Simulation summary

At the r²SCAN+rVV10 level, Ba8Pt5 (Amm2) shows a volume of 34.1 Å³ per atom.
According to HSE06, BiNbO4 (Cmc21) has a volume of 14.0 Å³ per atom. When BiNbO4 (P-1) is measured, the volume is 13.55 Å³/atom (diffraction).
At the r²SCAN level, Zn4Mg8Sr (I4/mmm, No. 139) shows a volume of 20.8 Å³ per atom.
At the r²SCAN+U level, Sr12Co6Si11O42C (P1, No. 1) shows a volume of 13.9 Å³ per atom.
According to r²SCAN, IrY2Ge (P2_1/m, No. 11) has a volume of 22.4 Å³ per atom.
At the r²SCAN level, Hf5Ir3 (P6122) shows a volume of 19.0 Å³ per atom.
At the r²SCAN level, TaTiKO5 (Pnma, No. 62) shows a volume of 14.2 Å³ per atom.
According to r²SCAN+rVV10, Er2OsCd (P4/mmm) has a volume of 21.7 Å³ per atom.
At the r²SCAN+U+rVV10 level, Sr7CaMnTi7O24 (R3m) shows a volume of 11.7 Å³ per atom.
According to r²SCAN, V3CAs (Cmcm, No. 63) has a volume of 12.0 Å³ per atom. When V3CAs (Cmcm) is measured, the volume is 12.21 Å³/atom (diffraction).
At the r²SCAN level, barylite-1O (Be2BaSi2O7) shows a volume of 11.2 Å³ per atom. Experiment gives it a volume of 11.17 Å³/atom (diffraction).
At the r²SCAN+rVV10 level, HgCu2GeTeSe3 (Cm, No. 8) shows a volume of 24.1 Å³ per atom.
At the r²SCAN+rVV10 level, NiCe (Cmcm, No. 63) shows a volume of 19.9 Å³ per atom.
According to r²SCAN, NiCoSi3 (P6_3mc, No. 186) has a volume of 12.7 Å³ per atom.
At the r²SCAN+rVV10 level, La4GeTe3 (Cmmm) shows a volume of 33.2 Å³ per atom.
According to r²SCAN, Hf2Ti3Si4 (P21/c) has a volume of 15.9 Å³ per atom.
According to r²SCAN, thortveitite (scandium disilicate) (C2/m, No. 12) (no spin) has a volume of 11.5 Å³ per atom. Experimentally, Sc2Si2O7 (C2/m) has a volume of 11.47 Å³/atom (diffraction).
At the r²SCAN+rVV10 level, CuCd2InS4 (I-4) shows a volume of 22.9 Å³ per atom.
At the r²SCAN+rVV10 level, PtGa3N20O56 (C2, No. 5) shows a volume of 11.9 Å³ per atom.
According to r²SCAN, GaScMgO4 (R3m, No. 160) has a volume of 11.2 Å³ per atom.
According to r²SCAN+rVV10, PdBi16Ge16Te47 (P1, No. 1) has a volume of 33.8 Å³ per atom.
According to r²SCAN+rVV10, PtTe5 (P-3m1, No. 164) has a volume of 28.6 Å³ per atom.
At the r²SCAN+rVV10 level, BeZnO2 (Pna2_1, No. 33) shows a volume of 9.0 Å³ per atom.
At the r²SCAN+rVV10 level, NbS2Br2 (C2/m, No. 12) shows a volume of 24.3 Å³ per atom.